Computed values

| Crystal | Symmetry | experiment | Method | Result |
|---|---|---|---|---|
| SnHgCa | P63mc | - | r2SCAN+rVV10 | density 7.70 g/cm³; energy above competing phases -49 meV/atom; cohesive energy 2.77 eV/atom; states at Fermi level 0.11 per eV per atom |
| SnThPo | I4/mmm | - | r2SCAN+rVV10 | density 10.06 g/cm³; energy above competing phases -110 meV/atom; cohesive energy 5.04 eV/atom; states at Fermi level 0.17 per eV per atom |
| Al7Ca2Si | P4mm | - | DFT (r2SCAN) | net moment 0.00 μB per atom |
| TaTiLuO6 | P3 | - | hybrid DFT (HSE06) | static permittivity 31.4 |
| zirconium(IV) sulfide | P-3m1 | band gap 1.68 eV (1T octahedral layered) | HSE06+D3 | calculated band gap 1.38 eV |
| Cs2CuPSe4 | C2 | - | r2SCAN+rVV10 | static permittivity 8.3 |
| Ge4HBr3·2H2O | P1 | - | hybrid DFT (HSE06) | calculated least direct gap 1.32 eV |
| CoCaC | P42/mmc | - | DFT (r2SCAN) | volume 16.3 Å³ per atom |